According to HSE, a neutral N interstitial in Sc6ZrS8 (Fm-3m) (30-atom cell) has a density of states within about 0.4 eV of the Fermi energy of 0.332 states/eV per atom.
According to GGA-PBEsol, a (311)-oriented surface of Pd₂P (Fm3̄m) (8.5 Å film) has a work function Φ of 4.84 eV.
According to HISS, a (010)-oriented surface of Cs₂Se (Fdd2) (9.6 Å film) has a calculated Eg^dir of 2.784 eV.
At the PET-OMat-S (machine-learned potential) level, a V_P (q = 0) center (next to 4 La and 2 Y) in LaYP₂ (P4/mmm) (32-atom cell, from the pure elements) shows an energy of formation of 2.55 eV.
According to rev-vdW-DF2, a Sbᵢ (q = 0) center in LaPt₃Sb (I4mm) (25-atom cell, from the pure elements) (remark: doubtful: it includes the strain energy of another functional's geometry) has an energy of formation of 1.15 eV.
At the HSE level, Te substituting for Cu in stannite Cu2CdSnS4 (I-42m) (1 in 8) (remark: doubtful: it includes the strain energy of another functional's geometry) shows a substitution energy E_sub of 3.09 eV.
At the HSE level, a Ba_La center in La₃Pd₄ (R3̄) (1 in 12) (remark: doubtful: it includes the strain energy of another functional's geometry) shows a substitution energy E_sub of 0.94 eV.
At the r2SCAN+rVV10 level, MoBiO₄ (Pnc2) shows a spin polarisation in the vicinity of the Fermi level of 92.68 % and a largest local magnetic moment (spin contribution) of 0.549 μ_B.
According to r²SCAN, a (100)-oriented surface of ordered Mg₀.₄Cd₀.₄Zn₀.₂S (Imm2) (4.0 Å film) has a surface formation energy of 0.47 J/m2.
At the r²SCAN level, Mn₆CN₂ (P3̄1m) shows a net magnetic moment μ of 1.69 μ_B/atom.
At the BEEF-vdW level, ordered CoIn₀.₂Al₀.₈ (P4/mmm) shows a density of states within about 0.2 eV of the Fermi energy of 0.439 states/eV per atom.
According to B1WC, VMoO₅ (P4/n) has a calculated largest eigenvalue gap in the neighborhood of the Fermi level of 1.877 eV, a calculated highest occupied to lowest unoccupied eigenvalue gap of 1.877 eV and a largest local magnetic moment (spin contribution) of 0.961 μ_B. When VMoO5 (P4/n) is measured, the optical gap is 0.9 eV (direct allowed extrapolation, lower of two edges, photoacoustic spectroscopy) and the ordered moment is 0.41 μB (for V, 2 K, neutron powder diffraction).
At the GGA-PBEsol level, Mg₂Rh (I4/mmm) shows a calculated band gap of 0.00 eV.
According to optB88-vdW, a (110)-oriented surface of ScZr₃Cu₄ (P4/mmm) (9.1 Å film) has a work function Φ of 3.82 eV.
At the HSE06+D3(BJ) level, Bi₅SbS₄Te₅ (P3m1) shows a heat of formation of -0.31 eV atom⁻¹.
According to r²SCAN, a V_Ba (q = 0) center (site 1 of 2) in Ba₃FeSn₂O₉ (P3̄m1) (30-atom cell, from the pure elements) has an energy of formation of 9.51 eV.